chalcopyrite CuAlSe2 by PET-OMat-S+D3(BJ) (machine-learned potential) => volume 21.3 Å³/atom; vs measured: volume 21.54 Å³/atom (diffraction)
Hf3TiN2 in #38 by PBEsol => volume 14.3 Å³/atom